Computed values

compound; symmetry; system; functional; remark; result; experimental value
MoTi; Pm3̄m; -; PBEsol; -; "lattice parameter along the a axis 3.125 Å; volumetric mass density 7.824 g/cm³; average nearest-neighbor distance 2.706 Å"; -
La₂O₂Te; I4/mmm; +1.5% biaxial strain in the (001) plane; PBEsol; -; "lattice parameter along the a axis 4.143 Å; lattice parameter c 12.79 Å; volumetric mass density 6.614 g/cm³; average nearest-neighbor distance 2.613 Å; shortest La nearest-neighbour distance 2.374 Å; longest La–X distance (X = first-shell neighbor) 2.374 Å"; unstrained La2O2Te (I4/mmm): a = 4.123, c = 13.096 Å (diffraction)
BaCu2Se2; I4/mmm; -1.5% biaxial strain in the (001) plane; r²SCAN; -; "lattice parameter along the a axis 3.980 Å; lattice parameter c 13.36 Å; volumetric mass density 6.630 g/cm³; average nearest-neighbor distance 2.669 Å; shortest Se nearest-neighbour distance 2.497 Å; longest Se–X distance (X = first-shell neighbor) 2.497 Å"; unstrained BaCu2Se2 (I4/mmm): a = 4.04 Å
InGaP2; P3m1; +1.2% uniaxial strain along [0001]; PBEsol; -; "lattice parameter along the a axis 3.973 Å; lattice parameter c 6.670 Å; volumetric mass density 4.488 g/cm³; average nearest-neighbor distance 2.413 Å; shortest Ga nearest-neighbour distance 2.371 Å; longest Ga–X distance (X = first-shell neighbor) 2.416 Å"; -
Ga₃NAs₂; I4̄m2; -; PBEsol; -; "lattice parameter along the a axis 3.751 Å; lattice parameter c 15.64 Å; volumetric mass density 5.630 g/cm³; average nearest-neighbor distance 2.243 Å"; -
hcp Ag; -; +3% uniaxial strain along [1-100]; PBEsol; -; "lattice parameter along the a axis 2.925 Å; lattice parameter c 4.657 Å; volumetric mass density 10.63 g/cm³; average nearest-neighbor distance 2.826 Å; shortest Ag nearest-neighbour distance 2.826 Å; longest Ag–X distance (X = first-shell neighbor) 2.925 Å"; "unstrained Ag (P63/mmc): a = 2.93, c = 4.79 Å (diffraction); unstrained Ag (cubic close-packed, Fm-3m): density = 10.5 g/cm³"
hexagonal MgB₂; -; -; PBEsol; -; "lattice parameter along the a axis 3.062 Å; lattice parameter c 3.504 Å; volumetric mass density 2.681 g/cm³; average nearest-neighbor distance 2.008 Å; average distance between Mg and its 12 nearest neighbours 2.489 Å"; a = 3.085, c = 3.52 Å (X-ray diffraction), density = 2.57 g/cm³
marcasite-type FeSe2; Pnnm; at 2 GPa; PBEsol; -; "lattice parameter along the a axis 4.702 Å; unit-cell parameter b 5.670 Å; lattice parameter c 3.533 Å; volumetric mass density 7.539 g/cm³; average nearest-neighbor distance 2.319 Å; shortest Fe nearest-neighbour distance 2.319 Å"; "FeSe2 (Pnnm): a = 4.8, b = 5.782, c = 3.583 Å (diffraction, on the paper's own axes); FeSe2 (Pnnm) at ambient pressure: density = 7.134 g/cm³ (300 K)"
c-BP; -; -1.2% uniaxial strain along [111]; PBEsol; -; "lattice parameter along the a axis 4.506 Å; volumetric mass density 3.034 g/cm³; average nearest-neighbor distance 1.941 Å; shortest B nearest-neighbour distance 1.941 Å; longest B–X distance (X = first-shell neighbor) 1.955 Å; average strain perpendicular to the loading direction 0.120 %"; "unstrained BP (sphalerite, F-43m): density = 2.97 g/cm³ (theoretical (X-ray) density); unstrained BP (zinc blende, F-43m): a = 4.538 Å (single crystal, 100 K, single-crystal XRD)"
AlB2-type NbB₂; P6/mmm; at 6 GPa; PBEsol; -; "lattice parameter along the a axis 3.078 Å; lattice parameter c 3.263 Å; volumetric mass density 7.103 g/cm³; average nearest-neighbor distance 1.989 Å; shortest B nearest-neighbour distance 1.777 Å; longest B–X distance (X = first-shell neighbor) 1.777 Å"; NbB2 (hexagonal, P6/mmm) at ambient pressure: a = 3.111 Å, density = 6.97 g/cm³
GaLiGe; P6₃mc; -; PBEsol; -; "lattice parameter along the a axis 4.171 Å; lattice parameter c 6.736 Å; volumetric mass density 4.886 g/cm³; average nearest-neighbor distance 2.591 Å"; a = 4.175, c = 6.78 Å (hexagonal), density = 4.84 g/cm³ (hexagonal, from lattice constants)
B2 RhAl; Pm-3m; -; PBEsol; -; "lattice parameter along the a axis 2.973 Å; volumetric mass density 8.210 g/cm³; average nearest-neighbor distance 2.574 Å; average distance between Rh and its 8 nearest neighbours 2.574 Å"; a = 2.986 Å (CsCl type), density = 8.1 g/cm³ (X-ray)
InBN₂; P4̄m2; -0.5% biaxial strain in the (110) plane; PBEsol; -; "lattice parameter along the a axis 2.917 Å; lattice parameter c 4.621 Å; volumetric mass density 6.491 g/cm³; average nearest-neighbor distance 1.772 Å; shortest In nearest-neighbour distance 2.102 Å; longest In–X distance (X = first-shell neighbor) 2.102 Å"; -
layered LiCoO2; R-3m; at 3 GPa; PBEsol; -; "lattice parameter along the a axis 2.803 Å; lattice parameter c 13.69 Å; volumetric mass density 5.234 g/cm³; average nearest-neighbor distance 1.943 Å; shortest O nearest-neighbour distance 1.903 Å; longest O–X distance (X = first-shell neighbor) 2.064 Å"; "LiCoO2 (HT-LCO, layered, R-3m) at ambient pressure: a = 2.816, c = 14.08 Å; LiCoO2 (layered, R-3m) at ambient pressure: density = 5.1 g/cm³ (theoretical density)"
Ti₂CSn MAX phase; -; +2% uniaxial strain along [0001]; PBEsol; -; "lattice parameter along the a axis 3.127 Å; lattice parameter c 13.90 Å; volumetric mass density 6.388 g/cm³; average nearest-neighbor distance 2.335 Å; shortest Ti nearest-neighbour distance 2.124 Å; longest Ti–X distance (X = first-shell neighbor) 2.124 Å"; "unstrained Ti2CSn (211 MAX phase, P63/mmc): a = 3.163, c = 13.679 Å; unstrained Ti2CSn (P63/mmc): density = 6.36 g/cm³"
cubic BAs; -; at 7.5 GPa; PBEsol; -; "lattice parameter along the a axis 4.704 Å; volumetric mass density 5.470 g/cm³; average nearest-neighbor distance 2.037 Å; shortest As nearest-neighbour distance 2.037 Å; longest As–X distance (X = first-shell neighbor) 2.037 Å; volumetric change -4.704 %"; BAs (F-43m) at ambient pressure: a = 4.777 Å, density = 5.22 g/cm³
wurtzite CdS; P6₃mc; +1.5% biaxial strain in the (0001) plane; PBEsol; -; "lattice parameter along the a axis 4.192 Å; lattice parameter c 6.624 Å; volumetric mass density 4.760 g/cm³; average nearest-neighbor distance 2.539 Å; shortest Cd nearest-neighbour distance 2.539 Å; longest Cd–X distance (X = first-shell neighbor) 2.541 Å"; "unstrained CdS (greenockite (wurtzite), P63mc): a = 4.15, c = 6.73 Å; unstrained CdS (hexagonal, P63mc): density = 4.82 g/cm³ (298 K)"
rock-salt YAs; Fm-3m; -; PBEsol; -; "lattice parameter along the a axis 5.750 Å; volumetric mass density 5.723 g/cm³; average nearest-neighbor distance 2.875 Å; average distance between As and its 6 nearest neighbours 2.875 Å"; a = 5.786 Å (NaCl type), density = 5.59 g/cm³ (298 K)
TlBiS2; R-3m; at 2 GPa; PBEsol; -; "lattice parameter along the a axis 4.040 Å; lattice parameter c 21.34 Å; volumetric mass density 7.884 g/cm³; average nearest-neighbor distance 2.874 Å; shortest Bi nearest-neighbour distance 2.810 Å; longest Bi–X distance (X = first-shell neighbor) 2.810 Å"; TlBiS2 (R-3m) at ambient pressure: a = 4.1, c = 21.9 Å (x-ray diffraction)
ordered Mg₀.₇₅Zn₀.₂₅O; I4/mmm; +2.4% biaxial strain in the (001) plane; PBEsol; -; "lattice parameter along the a axis 4.327 Å; lattice parameter c 8.318 Å; volumetric mass density 4.313 g/cm³; average nearest-neighbor distance 2.074 Å; shortest O nearest-neighbour distance 2.058 Å; longest O–X distance (X = first-shell neighbor) 2.164 Å"; -
YGaN2; P-4m2; -2% biaxial strain in the (001) plane; PBEsol; -; "lattice parameter along the a axis 3.389 Å; lattice parameter c 4.958 Å; volumetric mass density 5.441 g/cm³; average nearest-neighbor distance 2.053 Å; shortest Ga nearest-neighbour distance 2.003 Å; longest Ga–X distance (X = first-shell neighbor) 2.003 Å"; -
NbO; Pm3̄m; -; r²SCAN; -; "lattice parameter along the a axis 4.217 Å; volumetric mass density 7.233 g/cm³; average nearest-neighbor distance 2.109 Å"; a = 4.203 Å, density = 7.26 g/cm³ (293 K)
In; I4/mmm; at 1 GPa; PBEsol; doubtful: the cell's symmetry or starting geometry may have kept it from a lower structure; "lattice parameter along the a axis 3.343 Å; lattice parameter c 4.483 Å; average nearest-neighbor distance 3.258 Å; shortest In nearest-neighbour distance 3.258 Å; longest In–X distance (X = first-shell neighbor) 3.343 Å"; In (tetragonal, I4/mmm) at ambient pressure: a = 4.598 Å (298 K, face-centred cell)
α-Ta2C; P-3m1; at 9 GPa; PBEsol; -; "lattice parameter along the a axis 3.065 Å; lattice parameter c 4.874 Å; volumetric mass density 15.66 g/cm³; average nearest-neighbor distance 2.162 Å; shortest C nearest-neighbour distance 2.162 Å; longest C–X distance (X = first-shell neighbor) 2.162 Å"; Ta2C (P-3m1) at ambient pressure: a = 3.097, c = 4.94 Å, density = 15.1 g/cm³ (298 K)